Task: estimate the DFT (PBEsol) result for monoclinic Pt6Mn5Al (C2/m) (remark: not the ground state).
Answer: mean bond length between the Al site and its 12 nearest neighbours 2.749 angstrom

Q: What does r2SCAN meta-GGA give for orthorhombic ordered Ba0.25Ca0.75Te (Cmmm) (remark: doubtful)?
A: The m_e* is 0.38 m_0.

Task: estimate the r2SCAN+SOC result for monoclinic MgLaAu2Zn2 (C2/m).
Answer: formation enthalpy -0.63 eV atom⁻¹

Task: estimate the PET-OMat-S (machine-learned potential) result for hexagonal Ni8PdAu3 (P-6m2).
Answer: frequency of the lowest Γ-point optical mode (negative values denote imaginary frequencies) -67.87 cm-1

Q: What does DFT (PBEsol) give for orthorhombic AuCu5 (Pmmn) (under uniaxial strain of -1.5% in the [001] direction)?
A: The V/N is 12.3 Å³/atom.

Task: estimate the SCAN result for CaN6 (Fddd) (-1.2% biaxial strain in the (100) plane).
Answer: m_e* 0.83 m_0

Task: estimate the r2SCAN meta-GGA result for tetragonal Sc5Au3 (P4/mmm).
Answer: frequency of the lowest Γ-point optical mode (negative values denote imaginary frequencies) 45.86 cm-1

Task: estimate the r2SCAN meta-GGA result for α-V3S.
Answer: V/N 12.5 Å³/atom
As measured, V3S (I-42m) has a volume of 12.86 Å³/atom (diffraction).

Q: What does vdW-DF2 give for orthorhombic KRbMnF5 (Pmmm)?
A: The maximum site-projected spin moment is 3.590 Bohr magnetons.

Q: What does DFT-LDA give for L12 TiCo3 (Pm-3m) (+1.5% uniaxial strain along [111], other dimensions held)?
A: The D(E) averaged from about 0.2 eV below to about 0.2 eV above E_F is 1.491 states/eV per atom, the Fermi-surface average of v_F is 2.233 10⁵ m/s and the maximum site-projected spin moment is 0.017 Bohr magnetons.

Q: What does HSE06 hybrid DFT give for In3Se (Imm2)?
A: The D(E) averaged from about 0.2 eV below to about 0.2 eV above E_F is 0.267 states/eV per atom and the Fermi-surface average of v_F is 9.841 10⁵ m/s.

Task: estimate the PET-MAD-S 1.6 (machine-learned potential) result for orthorhombic La4PtSeS2 (Cmmm).
Answer: V/N 27.0 Å³/atom